Calculated properties

When the Ba1 O6 Sc2 Sr2(101) surface [I4/mmm, #139] (d_slab = 8.0 Å) is calculated with DFT-r2SCAN, the E_surf is 0.75 J/m^2. When the C4 Nb1 Zr4(001) surface [I4/m, #87] (d_slab = 9.3 Å) is calculated with DFT-HSE06, the D(E) averaged from about 0.2 eV below to about 0.2 eV above EF is 0.341 states/eV per atom. When the ordered Sr0.2Ca0.8O(010) surface [C2/m, #12] (d_slab = 3.4 Å) is calculated with DFT-HSE06, the average nearest-neighbor distance is 2.156 Å, the slab thickness between the outermost nuclei is 2.106 Å and the shortest nearest-neighbor distance is 2.139 Å. When Pd substituting for Zr in Ruddlesden-Popper Ba2ZrO4 [I4/mmm] (1 in 5) is calculated with r2SCAN+rVV10, the calculated largest gap near EF is 2.408 eV and the calculated energy gap between occupied and unoccupied states is 2.408 eV. We ran DFT-PBEsol on the B1 Rh6 Zn5(001) surface [Immm, #71] (d_slab = 12.2 Å) and found that its D(E) averaged from about 0.2 eV below to about 0.2 eV above EF is 0.723 states/eV per atom. We ran PET-MAD-S 1.6 (machine-learned potential) on As1 Sc4 Te3 [I4/mmm, #139] and found that its volume per atom is 24.4 Å3/atom. When the Hf1 Mo1 Ni1 Ti1(110) surface [P4mm, #99] (d_slab = 4.5 Å) is calculated with DFT-r2SCAN, the WF is 4.20 eV. When the Rh_Co defect in Co1 Cr2 [I4/mmm, #139] (1 of 9 replaced) is calculated with LDA (VWN), the D(E) averaged from about 0.4 eV below to about 0.4 eV above EF is 1.019 states/eV per atom. We ran vdW-DF2 on the Sn1 Ti2(001) surface [I4/mmm, #139] (d_slab = 9.0 Å) (remark: doubtful: it includes the strain energy of another functional's geometry) and found that its E_surf is 2.58 J/m^2. In the lab, MnRu2Sb (Fm-3m) shows an ordered moment of 4.4 μB (for Mn, neutron diffraction). When MnRu2Sb [Fm-3m] is calculated with vdW-DF-cx, the D(E) averaged from about 0.4 eV below to about 0.4 eV above EF is 0.564 states/eV per atom, the spin polarization near the Fermi level is 89.89 % and the maximum local spin moment is 3.408 Bohr magnetons. We ran DFT-HSE06 on the Au1 Ca4 Pt1(101) surface [P4/mmm, #123] (d_slab = 8.1 Å) and found that its D(E) averaged from about 0.2 eV below to about 0.2 eV above EF is 0.411 states/eV per atom. As measured, undoped W0.5Mo0.5S2 (alloy, P63/mmc) has a band gap of 1.4 eV (photoluminescence at ambient conditions). We ran HSE06+D3(BJ) on the Sc_Mo defect (site 1 of 2) in ordered W0.5Mo0.5S2 [Cm, #8] (1 of 6 replaced) (remark: doubtful: the moment doesn't fit the electron count, so bands are partly filled on this k-mesh) and found that its calculated largest gap near EF is 0.241 eV, its calculated energy gap between occupied and unoccupied states is 0.000 eV, its M_tot per cell is 0.548 Bohr magnetons and its maximum local spin moment is 0.154 Bohr magnetons.